- Co4GeSi3 (space group R3), at 6 GPa: PET-OMAD-S+D3(BJ) (machine-learned potential) atomic volume 10.3 A^3/atom
- hexagonal close-packed palladium, -2% biaxial strain parallel to (10-10): EAM (force field) (remark: without LO-TO splitting) highest-frequency Γ mode without LO–TO splitting 220 cm⁻¹
- Hg2Cd2S3Se (space group P3m1, trigonal): AM05 formation energy from the elements -0.35 eV/atom
- rock-salt LiBr (space group Fm-3m): GGA-PBE atomic volume 21.1 A^3/atom [observed: volume 20.81 Å³/atom (diffraction)]
- ordered Mg0.5Zn0.5O (space group P3m1, trigonal), +1.5% biaxial strain parallel to (0001): GGA-PBE calculated minimum direct energy gap 1.450 eV [observed: Mg0.5Zn0.5O (alloy, P63mc): band gap 4.5 eV (film)]
- GeSi5 (space group Imm2, orthorhombic), [100]–[001] shear strain: +1.2%: GLLB-SC (remark: doubtful) electron effective mass 0.28 m_e
- Co3Ni2Ag (space group P-3m1): EAM (force field) bulk elastic modulus 141 GPa
- InGaAlSb3 (space group P3m1, trigonal): GGA-PBEsol atomic volume 30.8 A^3/atom
- SrZrO3 (strontium zirconate) (space group Imma, orthorhombic): GGA-PBEsol electron effective mass 0.61 m_e
- GeSiN2O (space group Cm, monoclinic): GGA-PBE electron effective mass 0.45 m_e
- TiPt2NiSi4 (space group Pm, monoclinic), uniaxial ε_[010] = +2%, ε_⊥ = 0: GGA-PBE average nearest-neighbor distance 2.437 Å, minimum distance from Pt to its nearest neighbors 2.433 Å, longest center-to-vertex distance in the Pt coordination polyhedron 3.014 Å
- FePtNi (space group P3m1, trigonal): GGA-PBEsol length of lattice vector a 2.640 Å, cell length c 6.247 Å, crystallographic density D_x 13.63 g cm⁻³, average nearest-neighbor distance 2.510 Å, minimum distance from Pt to its nearest neighbors 2.639 Å, longest center-to-vertex distance in the Pt coordination polyhedron 2.660 Å